Calculated properties

[WC] GeSi₃C₆ (R3m), external pressure of 0.5 GPa (remark: doubtful): D(E) averaged from about 0.2 eV below to about 0.2 eV above EF = 0.172 states/eV per atom
[PW91] Hf₂CN (R3̄m): D(E) averaged from about 0.2 eV below to about 0.2 eV above EF = 0.223 states/eV per atom, mean carrier speed at the Fermi energy = 9.024 10⁵ m/s
[mBJ] CuMnO₂ (P1̄), external pressure of 4.5 GPa: highest spin magnetic moment among all atomic sites = 3.540 Bohr magnetons; vs expt.: CuMnO2 (triclinic, magnetically ordered, P-1) at ambient pressure: ordered moment 3.05 μB (powder, for Mn, earlier neutron diffraction)
[SCAN] HfMo₂N₃ (C2/m), C2/m atomic arrangement with 50% mixed pairs: D(E) averaged from about 0.4 eV below to about 0.4 eV above EF = 0.278 states/eV per atom
[GGA-PBEsol] TiPdGe (P6̄2m), -1% (0001) biaxial strain: strain perpendicular to the (0001) plane = 1.355 %
[r²SCAN+D3(BJ)-ATM] CaSrTi₂O₆ (Amm2), -3% (001) biaxial strain: average electron effective mass = 0.63 m0
[GGA-PBE] cubic TaC: second-order elastic constant C44 = 182.2 GPa, polycrystalline Poisson's ratio ν (Hill average) = 0.222, longitudinal sound velocity vl (polycrystalline) = 6.587 km s⁻¹, polycrystalline transverse sound velocity = 3.936 km s⁻¹, Debye temperature ΘD from the average sound velocity = 581.4 K; vs expt.: C44 153 GPa (B1, single crystal, ultrasonics), Poisson's ratio 0.24 (face centered cubic), Debye temperature 459 K (NaCl type, 298 K, diffraction, X-ray Debye-Waller factors)
[optB88-vdW] Au (Fm-3m): second-order elastic constant C44 = 39.80 GPa, polycrystalline Poisson's ratio ν (Hill average) = 0.422, longitudinal sound velocity vl (polycrystalline) = 3.166 km s⁻¹, polycrystalline transverse sound velocity = 1.165 km s⁻¹, Debye temperature ΘD from the average sound velocity = 149.5 K; vs expt.: C44 42 GPa (fcc), Poisson's ratio 0.42 (fcc, as drawn), longitudinal speed of sound 3240 m/s, or 3.24 km/s (293 K, hard drawn), transverse speed of sound 1.2 km/s (approximate), Debye temperature 162 K (fcc)
[r²SCAN] clinoenstatite-type MgGeO₃, +1.2% strain applied along the [001] axis: hole effective mass (harmonic mean over directions) = 2.056 m0
[TPSS] HfSiO₄ (P4/mmm) (remark: doubtful: it includes the strain energy of another functional's geometry): ΔEf = -2.44 eV/atom; vs expt.: HfSiO4 (I41/amd): formation enthalpy -2050 kJ/mol (powder, 298 K, drop solution calorimetry)
[r²SCAN+rVV10] In₂PAs (P3m1), P3m1 atomic arrangement with 33% mixed pairs (remark: doubtful: it includes the strain energy of another functional's geometry): E − E(P3m1 order, 17% unlike pairs) = 0.177 meV atom⁻¹
[GGA-PBEsol] InAlN₂ (P3m1), +2% (101̄0) biaxial strain: volume = 13.2 A^3/atom
[GGA-PBE] α-cristobalite SiO₂ (P4₁2₁2): energy difference ΔE with respect to the P3221 phase = -7.69 meV atom⁻¹
[GGA-PBEsol] rhombohedral NiS, -2% (0001) biaxial strain: volume = 12.9 A^3/atom; vs expt.: unstrained NiS (R3m): volume 13.96 Å³/atom (diffraction)
[GGA-PBE] SrIn₂P₂ (P6₃/mmc), +3% [0001] uniaxial strain, lateral dimensions fixed: average electron effective mass = 0.06 m0
[RPBE] TiSi5N8 (I-4) (remark: doubtful): hole effective mass (harmonic mean over directions) = 1.661 m0